{"formula": "rhombohedral zinc orthogermanate", "xc": "hybrid DFT (HSE06)", "calculated band gap [eV]": 4.05, "lab value": "band gap = 4.68 eV"}
{"formula": "RuB2", "sg": "Pnma", "xc": "hybrid DFT (HSE06)", "calculated band gap [eV]": 0.69, "lab value": "RuB2 (Pmmn): band gap = 0 eV (a metal, no gap)"}
{"formula": "monoclinic copper zinc indium sulfide Cu2ZnIn2S5", "sg": "No. 8", "xc": "hybrid DFT (HSE06)", "calculated band gap [eV]": 1.19}
{"formula": "double perovskite Ba2InSbO6", "case": "start: r²SCAN", "xc": "GW (G0W0 from r2SCAN)", "calculated band gap [eV]": 3.23}
{"formula": "orthorhombic Cd4OS3", "sg": "No. 31", "xc": "hybrid DFT (HSE06)", "calculated band gap [eV]": 1.77}
{"formula": "In4SeS5", "sg": "Pmmn", "xc": "DD-r2SCANH with spin-orbit coupling", "calculated band gap [eV]": 1.56}
{"formula": "triclinic CaGe2O5", "xc": "hybrid DFT (HSE06)", "calculated band gap [eV]": 4.71}
{"formula": "tetragonal CaRhBi2 intermetallic", "sg": "No. 129", "xc": "DFT (r2SCAN)", "calculated band gap [eV]": 0.00}
{"formula": "tetragonal KPd4Tl6 intermetallic", "sg": "No. 121", "xc": "DFT (r2SCAN)", "calculated band gap [eV]": 0.00}
{"formula": "orthorhombic titanium tin oxide Ti3Sn7O20", "sg": "No. 65", "xc": "hybrid DFT (HSE06)", "calculated band gap [eV]": 3.70}
{"formula": "9R-barium metasilicate", "xc": "hybrid DFT (HSE06)", "calculated band gap [eV]": 5.42}
{"formula": "SrCdS2", "sg": "Pnma", "xc": "hybrid DFT (HSE06)", "calculated band gap [eV]": 2.69}
{"formula": "CdZnSi2P4", "sg": "I-4", "xc": "an optimally tuned hybrid with spin-orbit coupling", "calculated band gap [eV]": 2.21}
{"formula": "trigonal barium lanthanum oxide BaLa2O2", "sg": "No. 164", "xc": "DFT (r2SCAN)", "calculated band gap [eV]": 0.00}
{"formula": "AgAl3As2Te2", "sg": "P-4m2", "case": "start: r²SCAN", "xc": "GW (G0W0 from r2SCAN)", "calculated band gap [eV]": 1.90}
{"formula": "PtTh3Te2", "sg": "P4/mmm", "xc": "hybrid DFT (HSE06)", "calculated band gap [eV]": 0.00}